Crystal, Symmetry, Case, Theory, Remark, Result, experiment
Al3Ni3RuTi, "Amm2, orthorhombic", +1.6% uniaxial strain along [100], GGA-PBEsol, -, calculated bandgap energy 0.00 eV, -
Co2IrZr3, "P-3m1, trigonal", -, GGA-PBEsol, not the ground state, density of states within about 0.4 eV of the Fermi energy 0.966 states/eV per atom; spin polarisation of the electronic states near the Fermi level -4.68 %; maximum site-projected spin moment 1.061 μ_B, -
Ba4CrCuF12, "C2/m, monoclinic", -, r²SCAN, -, maximum site-projected spin moment 2.864 μ_B, -
C30H15IN9, "P1, triclinic", at 1 GPa, vdW-DF2, doubtful: the cell isn't fully relaxed, net magnetization 0.01 μB/atom, -
Ir2O8TiW, "Cmm2, orthorhombic", -0.5% biaxial strain in the (100) plane, PET-OMat-S (machine-learned potential), -, E_strained − E_unstrained 0.976 meV/atom; mean biaxial stress (tension positive) -2.735 GPa, -
CaHf2O6Sr, "P4/mmm, tetragonal", -, GGA-PBEsol, -, calculated bandgap energy 3.63 eV, -
Al3Ga2NP4, "R3m, rhombohedral", -, GGA-PBEsol, -, mean atomic volume 18.2 Å³ per atom, -
AsNa6PS8, "Pm, monoclinic", -1% uniaxial strain along [001], r2SCAN+rVV10, doubtful, hole effective mass (harmonic mean over directions) 2.744 m0, -
KNdO2, R-3m, "+1.5% biaxial strain in the (10-10) plane, other dimensions held", r²SCAN, -, maximum site-projected spin moment 2.678 μ_B; E_strained − E_unstrained 3.178 meV/atom; mean biaxial stress (tension positive) 2.492 GPa, -
B2InN3, "P63/m, hexagonal", at 2 GPa, HSE, -, calculated E_g (direct) 2.916 eV; hole effective mass (harmonic mean over directions) 1.487 m0, -
Ni6CuAgIn4, I4/mmm, -, vdW-DF2, -, density of states within about 0.4 eV of the Fermi energy 0.670 states/eV per atom, -
BInNbTa, "P-3m1, trigonal", -, GGA-PBEsol, -, bulk modulus B 164 GPa, -
AgAuK2P2Rb2, "Pm, monoclinic", -1.5% biaxial strain in the (010) plane, HSE, -, mean atomic volume 29.7 Å³ per atom, -
AgAlTe4Zn2, "I-42m, tetragonal", -, vdW-DF-cx, -, hole effective mass (harmonic mean over directions) 0.216 m0, -
AsBiCs4O5, "Cm, monoclinic", -, MACE-MPA-0+D3(BJ) (machine-learned potential), -, mean atomic volume 26.8 Å³ per atom, -
Co6PdPtZr8, "P2/m, monoclinic", -, SevenNet-l3i5 (machine-learned potential), doubtful: it relaxed to a cell whose proportions differ from the given one's by over 8%; without LO-TO splitting, highest-frequency Γ mode without LO–TO splitting 215 cm^-1, -
AuHg3Sr2, "Imm2, orthorhombic", -, r²SCAN, -, density of states within about 0.2 eV of the Fermi energy 0.607 states/eV per atom, -
KLi4Rb3Te4, "I4mm, tetragonal", -1.5% biaxial strain in the (001) plane, DFT-LDA, -, calculated bandgap energy 2.36 eV, -
AsLa2Se, "Fmmm, orthorhombic", -, r2SCAN+SOC, doubtful: it includes the strain energy of another functional's geometry, energy relative to the ordered Pmmn structure -1.930 meV/atom, -
carbon disulphide, "P42/mnm, tetragonal", at 1.5 GPa, HSE06+BSE, -, ground-state direct-exciton binding energy 1.504 eV; lowest bright exciton energy 2.050 eV, -
C5FeO5, "C2/c, monoclinic", -1.2% biaxial strain in the (100) plane, HSE06+D3, -, calculated E_g (direct) 4.925 eV, -
anti-ThCr2Si2-type BiGd2O2, -, -, PET-OMat-S (machine-learned potential), -, mean atomic volume 21.3 Å³ per atom, -
Cu7Sn, "Fm-3m, cubic", -, r²SCAN, -, VRH Poisson's ratio 0.364; aggregate compressional wave velocity V_P 4.672 km s⁻¹; transverse sound velocity v_t of the polycrystalline aggregate 2.161 km s⁻¹; Debye temperature derived from elastic moduli 309.8 K, -
AuIn2, Pnma, -0.8% biaxial strain in the (100) plane, GGA-PBEsol, -, mean atomic volume 21.7 Å³ per atom, unstrained AuIn2 (Fm-3m): volume 22.91 Å³/atom (diffraction)
MoNbSi4Ti2, "Pmmm, orthorhombic", -, MACE-MPA-0 (machine-learned potential), -, mean atomic volume 14.7 Å³ per atom, -
Cu2LaO4, "I41/a, tetragonal", -, GGA-PBEsol, -, net magnetization 0.12 μB/atom, -
Fe2Mn, C2/m, +3% uniaxial strain along [010], PET-OMat-S (machine-learned potential), -, mean atomic volume 11.2 Å³ per atom, -
F6INa, "R-3m, rhombohedral", -, r²SCAN, -, crystal density 3.252 g/cc; mean nearest-neighbour distance 2.123 Å; lattice constant a 5.474 Å; cell parameter along the c axis 15.58 Å; mean bond length between the Na site and its 12 nearest neighbours 3.075 Å, -
MgTaRu2, P4/mmm, -, HSE, -, single-crystal elastic constant C13 96.79 GPa; single-crystal elastic constant C33 262.4 GPa; single-crystal elastic constant C44 75.74 GPa; VRH Poisson's ratio 0.274; aggregate compressional wave velocity V_P 5.334 km s⁻¹; transverse sound velocity v_t of the polycrystalline aggregate 2.977 km s⁻¹, -
CaCu6LaY, "P6/mmm, hexagonal", -, HSE, doubtful: it includes the strain energy of another functional's geometry, ΔH_f -0.14 eV per atom, -
In2La2OY2, "I4/mmm, tetragonal", -, MACE-MPA-0 (machine-learned potential), -, Hill shear modulus 30.66 GPa; Young's modulus E in the Hill approximation 77.13 GPa; single-crystal elastic constant C11 100.9 GPa; single-crystal elastic constant C12 36.34 GPa; single-crystal elastic constant C13 28.96 GPa; single-crystal elastic constant C33 89.11 GPa, -
Al5CoNbRu5, "I-4m2, tetragonal", at 6 GPa, GGA-PBEsol, -, mean atomic volume 13.0 Å³ per atom, -